First-principles data

Within r²SCAN, tetragonal Fe13 Pr6 Sb1 (#140) is found to have an atomic volume of 19.7 Å3/atom.
orthorhombic Ca1 Cu2 O4 (#65) was studied in r²SCAN, where its atomic volume equals 12.5 Å3/atom.
Within r²SCAN, orthorhombic Cl4 Cr1 K2 (#64) is found to have an atomic volume of 27.4 Å3/atom.
orthorhombic Al2 Lu1 Ni1 (#63) was studied in PBE, where its atomic volume equals 17.1 Å3/atom.
Within r2SCAN+D4, rhombohedral Bi1 Sb1 Se1 Te2 (#166) is found to have an atomic volume of 32.1 Å3/atom.
orthorhombic Ag2 Al1 B1 S4 (#17) was studied in r²SCAN, where its atomic volume equals 18.6 Å3/atom.
hexagonal N1 P3 V5 (#193) (ISPIN = 1) was studied in r²SCAN, where its atomic volume equals 11.4 Å3/atom.
Within HSE06, Cs2Be3S4 (Ibam) is found to have an atomic volume of 21.7 Å3/atom.
rhombohedral Mo3 Se3 Te1 (#148) was studied in r2SCAN+rVV10, where its atomic volume equals 22.1 Å3/atom.
orthorhombic Lu1 Pa1 Pt2 (#38) was studied in PBEsol, where its atomic volume equals 20.9 Å3/atom.
As measured, Cd1 Pt1 Sr1 (Pnma) has a volume of 24.41 Å³/atom (298 K, diffraction). orthorhombic Cd1 Pt1 Sr1 (#62) was studied in r²SCAN, where its atomic volume equals 24.3 Å3/atom.
Within r2SCAN+rVV10, rhombohedral Cu3 S3 Sc1 (#148) is found to have an atomic volume of 16.0 Å3/atom.